First-principles data

ZnZrSc2C (space group No. 123) by r²SCAN -> volume 18.1 Å³/atom
Bi2KRbCs4 (space group No. 187) by r2SCAN+rVV10 -> volume 52.8 Å³/atom
C16H12O9 (space group No. 2) by r2SCAN+rVV10 -> volume 9.8 Å³/atom
GaInLa2 (space group No. 123) by r²SCAN -> volume 28.9 Å³/atom
Pa2MnCuO8 (space group No. 1) by r²SCAN -> volume 11.7 Å³/atom
In4Pd2SrBa (space group No. 38) by r²SCAN -> volume 26.0 Å³/atom
Rb2MgPaSe4 (space group P2/m) by r2SCAN+rVV10 -> volume 29.7 Å³/atom
EuAmZrVO6 (space group Cm) by r2SCAN+U -> volume 12.8 Å³/atom
CaSr2Ba3Te6 (space group No. 12) by r2SCAN+rVV10 -> volume 39.1 Å³/atom
perovskite CoTmO3 by r2SCAN+U -> volume 9.9 Å³/atom; vs observed: volume = 10.13 Å³/atom (diffraction)
C15 Ir2U by r²SCAN -> volume 17.8 Å³/atom; vs observed: volume = 17.64 Å³/atom (diffraction)
GaGe4V20S40 (space group No. 82) by r²SCAN -> volume 18.0 Å³/atom
C13H8BrClFNO (space group No. 2) by r2SCAN+rVV10 -> volume 11.3 Å³/atom
Na4GeS4 (space group P-421c) by r²SCAN -> volume 22.6 Å³/atom
Cu3(P2O7)2 (space group P-1) by r²SCAN -> volume 11.5 Å³/atom
C19H15OP (space group No. 2) by r2SCAN+rVV10 -> volume 9.8 Å³/atom
Mg4Sr3 (space group No. 139) by r²SCAN -> volume 35.2 Å³/atom
Heusler AlPt2Sc by r²SCAN -> volume 16.0 Å³/atom
Sn2Pd7SrP2 (space group No. 12) by r²SCAN -> volume 18.9 Å³/atom
PrCuAl3 (space group I4mm) by r²SCAN -> volume 19.1 Å³/atom
BaAgI3 (space group C2/m) by r2SCAN+rVV10 -> volume 40.1 Å³/atom
Pu4AgO12 (space group No. 12) by r²SCAN -> volume 16.6 Å³/atom
Rh2La2Ca3 (space group No. 12) by r²SCAN -> volume 30.4 Å³/atom
RuSrSi2 (space group No. 11) by r²SCAN -> volume 19.3 Å³/atom
Ca12Sr3Ba (space group No. 123) by r²SCAN -> volume 46.9 Å³/atom
V5WP6O24 (space group No. 1) by r2SCAN+U -> volume 12.3 Å³/atom
PaCaLiF8 (space group No. 82) by r²SCAN -> volume 13.7 Å³/atom
Cm2SeCl4 (space group C2/c) by r2SCAN+rVV10 -> volume 25.2 Å³/atom
Sr2Fr3F7 (space group No. 139) by r²SCAN -> volume 23.6 Å³/atom
CuRa2TeO6 (space group No. 12) by r2SCAN+U -> volume 14.9 Å³/atom
Ga2CuTi (space group No. 123) by r²SCAN -> volume 14.2 Å³/atom
Ni2Ir (space group Immm) by r²SCAN -> volume 12.0 Å³/atom